Computed values

* monoclinic CuAl(001) on top of cubic calcium sulfide (100): r2SCAN+rVV10 shortest interatomic distance across the interface 2.46 Å, dipole-induced potential shift at the interface 1.72 eV
* I41/a SrWO4(101) on C2/c LaNbO4(110): r2SCAN+rVV10 work of separation 1.49 J/m², shortest interatomic distance across the interface 2.44 Å, dipole-induced potential shift at the interface 0.00401 eV
* rhombohedral nickel chloride (0001) on top of hexagonal molybdenum diselenide (0001): r2SCAN+rVV10 work of separation 0.312 J/m², shortest interatomic distance across the interface 3.80 Å, dipole-induced potential shift at the interface -0.0678 eV
* Zr solute in Cu at 550 K: DFT-r2SCAN intergranular segregation free energy -1.05 eV, strongest segregation energy -1.22 eV, volume change per solute atom 11.8 Å³
* tetragonal silver pertechnetate (001) on top of cubic silicon(100): r2SCAN+rVV10 work of separation 2.57 J/m², shortest interatomic distance across the interface 1.62 Å, dipole-induced potential shift at the interface 0.743 eV
* Ni2Si on In2AsP(110): DFT-r2SCAN interfacial energy γ 1.30 J/m²
* orthorhombic barium titanate (100)/tetragonal Ba3In2O6(001) heterojunction: r2SCAN+rVV10 with HSE06 band edges band offset VBM(film) − VBM(substrate) -0.352 eV, band offset CBM(film) − CBM(substrate) 1.05 eV
* cubic rubidium hydride (100) on top of cubic barium stannate (100): r2SCAN+rVV10 work of separation 2.14 J/m², shortest interatomic distance across the interface 1.91 Å, dipole-induced potential shift at the interface -2.93 eV
* InSb0.0625As0.9375–AlSb0.5As0.5 heterointerface, pseudomorphic on AlSb0.5As0.5(001): HSE06+SOC band offset CBM(second layer) − CBM(first layer) 1.07 eV, band offset VBM(first layer) − VBM(second layer) 0.268 eV, theoretical energy gap of the first layer 0.224 eV, theoretical energy gap of the second layer 1.57 eV
* Pna21 ZnGeN2(100) on R-3m MgCN2(01-12): r2SCAN+rVV10 work of separation 1.58 J/m², shortest interatomic distance across the interface 1.96 Å, dipole-induced potential shift at the interface 0.996 eV
* P63/mmc C(0001) on P42/mnm GeO2(100): r2SCAN+rVV10 with HSE06 band edges (remark: this method failed a lab check: a barrier's change between two metals on one substrate) φBn -0.00130 eV, φBp 3.75 eV
* hexagonal beryllium oxide (10-10)/tetragonal Sm2O2Te(103) heterojunction: r2SCAN+rVV10 with HSE06 band edges (remark: 4f levels left out) band offset VBM(film) − VBM(substrate) -3.66 eV, band offset CBM(film) − CBM(substrate) 3.91 eV
* Ga0.625In0.375N–Al0.625In0.375N heterointerface, pseudomorphic on Ga0.625In0.375N(0001): HSE06+SOC band offset CBM(second layer) − CBM(first layer) 0.579 eV, theoretical energy gap of the first layer 1.87 eV, theoretical energy gap of the second layer 2.79 eV
* P-3m1 SrMg2Bi2(10-11) on P-3m1 BaMg2Bi2(10-11): r2SCAN+rVV10 work of separation 0.953 J/m², shortest interatomic distance across the interface 2.93 Å, dipole-induced potential shift at the interface 0.173 eV
* Fm-3m BaF2(111) on Fd-3m Si(111), fit 3: r2SCAN+rVV10 shortest interatomic distance across the interface 1.72 Å
* rhombohedral RbNdO2(10-14)/orthorhombic barium titanate (010) heterojunction: r2SCAN+rVV10 with HSE06 band edges (remark: 4f levels left out) band offset VBM(film) − VBM(substrate) 0.750 eV, band offset CBM(film) − CBM(substrate) 2.02 eV
* 1T-TaSe2 contact to tin selenide monolayer: r2SCAN+rVV10 with HSE06 band edges (remark: this method failed a lab check: a barrier's change between two contacts, against spectra) φBn 1.45 eV, φBp 0.0952 eV
* CoNi (space group Pmma), partner: MgO(001): DFT-PBEsol adhesion energy per unit area on MgO(001) calculated with PBEsol 1.78 J/m², ratio of work of adhesion to work of cohesion for the interface with MgO(001) (DFT-PBEsol) 0.30
* orthorhombic calcium titanate (100) on top of zinc-blende zinc telluride (110): r2SCAN+rVV10 work of separation 0.324 J/m², shortest interatomic distance across the interface 2.00 Å, dipole-induced potential shift at the interface -0.651 eV
* Ni(001) on CaWO4(112) (scheelite structure): r2SCAN+rVV10 vertical distance across the interface 1.33 Å
* P63/mmc Ti(0001) on F-43m AlSb(111)B: r2SCAN+rVV10 with HSE06 band edges (remark: this method failed a lab check: a barrier's change between two metals on one substrate) φBn 1.36 eV, φBp 0.198 eV [measured: Ti on AlSb: Schottky barrier for holes = 0.53 eV (p-type)]
* Im-3m W(100) on P63mc GaN(10-10): r2SCAN+rVV10 shortest interatomic distance across the interface 2.02 Å, dipole-induced potential shift at the interface -0.265 eV
* orthorhombic strontium plumbate: G₀W₀@r2SCAN theoretical G₀W₀ quasiparticle band gap 1.57 eV [measured: band gap = 1.76 eV (optical)]
* trigonal magnesium chloride (0001)/trigonal CaZn2As2(0001) heterojunction: r2SCAN+rVV10 with HSE06 band edges band offset VBM(film) − VBM(substrate) -4.71 eV, band offset CBM(film) − CBM(substrate) 1.07 eV